rhombohedral AgAsO3 in R3m by r2SCAN0 -> computed direct gap Eg,dir 2.768 eV
1T-HfS2 in P-3m1, +0.8% biaxial strain in the (0001) plane by LDA -> computed direct gap Eg,dir 1.600 eV
Ga2B3N3P2 in Cm, at 5 GPa by HSE06@PBE -> computed direct gap Eg,dir 2.809 eV
orthorhombic Pb2BiTaO6 (lead bismuth tantalum oxide) in Amm2, +2.4% biaxial strain in the (001) plane, other dimensions held by HSE06@PBE -> computed direct gap Eg,dir 3.111 eV
trigonal Al3PAs2 in P3m1, +1.5% biaxial strain in the (0001) plane by HSE06@PBE -> computed direct gap Eg,dir 2.710 eV
zincblende boron monophosphide, +1.5% biaxial strain in the (001) plane by LDA -> computed direct gap Eg,dir 3.125 eV [lab value: BP (F-43m): smallest direct gap = 4.25 eV (film, photo- and electroreflectance)]
anatase-type zirconium(IV) oxide by GLLB-SC -> computed direct gap Eg,dir 7.297 eV [lab value: ZrO2 (monoclinic, P21/c): smallest direct gap = 5.3 eV (electron energy loss spectroscopy)]
tetragonal CdSnO2 (cadmium tin oxide) in P4mm, on the lattice of MgSnO2 by r2SCAN -> computed direct gap Eg,dir 1.237 eV
orthorhombic Cd2HgSTe2 in Imm2, +0.8% uniaxial strain along [001] by HSE06 -> computed direct gap Eg,dir 0.636 eV
TaVO5 in P2/m, +3% biaxial strain in the (001) plane by HSEsol -> computed direct gap Eg,dir 2.502 eV
Na4TiP2O9 in Cmme, +2% uniaxial strain along [001], other dimensions held by r2SCAN -> computed direct gap Eg,dir 3.267 eV
trigonal Ge5Si3 in P3m1 by LAK -> computed direct gap Eg,dir 0.975 eV
monoclinic Sr2HfZrN4 (strontium hafnium zirconium nitride) in C2/m by HSE06@PBE -> computed direct gap Eg,dir 1.711 eV
monoclinic CdZnW2O8 (cadmium zinc tungsten oxide) in P2, -3% uniaxial strain along [010] by HSE06@PBE -> computed direct gap Eg,dir 4.776 eV
cubic calcium titanium trioxide in Pm-3m, started as Cmmm by TPSS -> computed direct gap Eg,dir 2.471 eV [lab value: CaTiO3 (orthorhombic perovskite, Pnma): smallest direct gap = 3.5 eV (Gamma-Gamma, approximate)]
WMoS4 (tungsten molybdenum sulfide), sheet, +1.5% biaxial strain in its plane by HSEsol -> computed direct gap Eg,dir 2.216 eV
rhombohedral InGaSSe in R3m, +3% uniaxial strain along [11-20], other dimensions held by PBE+D3 -> computed direct gap Eg,dir 0.606 eV
Al4TeSeS2 in P3m1, on the lattice of Ga4TeSeS2 by HSE06@PBE -> computed direct gap Eg,dir 2.042 eV
monoclinic Ga8Te3Se3S2 in Pm by PBE0@PBE -> computed direct gap Eg,dir 2.038 eV
MgSiN2 in R3m by rSCAN -> computed direct gap Eg,dir 2.149 eV [lab value: MgSiN2 (Pna21): smallest direct gap = 6.35 eV (film, optical transmittance)]
orthorhombic PbSrTi2O6 (lead strontium titanium oxide) in Amm2 by mBJ -> computed direct gap Eg,dir 2.985 eV
hexagonal trisodium antimonide in P63/mmc, -1.2% biaxial strain in the (11-20) plane by HSE06@PBE -> computed direct gap Eg,dir 1.101 eV [lab value: Na3Sb (hexagonal, P63/mmc): band gap = 1.1 eV (n-type photocathode)]
trigonal In3Al3N5P in P3m1, -0.75% biaxial strain in the (0001) plane by r2SCAN0 -> computed direct gap Eg,dir 0.448 eV
rocksalt caesium iodide, +3% biaxial strain in the (001) plane, other dimensions held by PBE -> computed direct gap Eg,dir 3.722 eV [lab value: unstrained CsI (Pm-3m): band gap = 6.4 eV]